Calculations on monteponite (cadmium oxide) (-0.75% biaxial strain in the (110) plane) with MS2 yield an atomic volume of 12.9 Å³ per atom. Experimentally, unstrained CdO (Fm-3m) has a volume of 12.94 Å³/atom (diffraction).
Calculations on BaTiP2S8 (P-3) with DFT-PBEsol yield an elastic Debye temperature θ_D of 334.0 K.
With DFT-HSE06, we obtain for monoclinic Li3PTeSe3 (Cm) an atomic volume of 24.5 Å³ per atom.
With SCAN, we obtain for hexagonal Ti2W3N5 (P-6m2) an electronic DOS in a window of about ±0.2 eV centered on the Fermi energy of 0.270 states/eV per atom.
Calculations on triclinic HgHI (P1) with SG4 yield a direction-averaged optical dielectric constant of 5.259 and a n_∞ (orientational average) of 2.293.
Calculations on tetragonal La2GaTe (P4/mmm) with DFT-HSE06 yield an electronic DOS in a window of about ±0.2 eV centered on the Fermi energy of 0.719 states/eV per atom, a ⟨v_F⟩ of 3.529 10⁵ m/s, a C11 of 69.10 GPa, a C12 of 76.79 GPa, a C13 of 13.87 GPa and a C33 of 133.8 GPa.
With DFT (LDA), we obtain for Ba2ZnAu (P3m1) a calculated energy gap of 0.00 eV.
With DFT-PBEsol, we obtain for monoclinic NaYAs2O7 (C2) (+2% uniaxial strain along [100]) a calculated energy gap of 3.65 eV.
Calculations on rhombohedral CdMg6S7 (R3m) with HISS yield a calculated minimum direct energy gap of 3.939 eV and a directional harmonic mean hole mass ⟨1/m_h*⟩⁻¹ of 0.647 m_0.
With PET-OMat-S (machine-learned potential), we obtain for rhombohedral ZnAlSbTe (R3m) a G_Hill of 25.77 GPa, a Hill Young's modulus E_H of 65.05 GPa, a C11 of 83.28 GPa, a C12 of 28.80 GPa, a C13 of 23.21 GPa and a C33 of 93.73 GPa.
With HLE16, we obtain for Pb3HgSeTe3 (Amm2) (remark: doubtful) a direction-averaged optical dielectric constant of 12.82 and a n_∞ (orientational average) of 3.580.
With HISS, we obtain for rhombohedral Ni2SnPbO6 (R3) a G_Hill of 80.99 GPa, a Hill Young's modulus E_H of 212.2 GPa, a frequency of the highest optical mode at Γ in the computed cell of 667.7 cm^-1, a largest local spin magnetic moment μ_spin of 1.780 Bohr magnetons, a ν_H of 0.310 and a longitudinal wave speed c_L in a polycrystal of 6.085 km s⁻¹.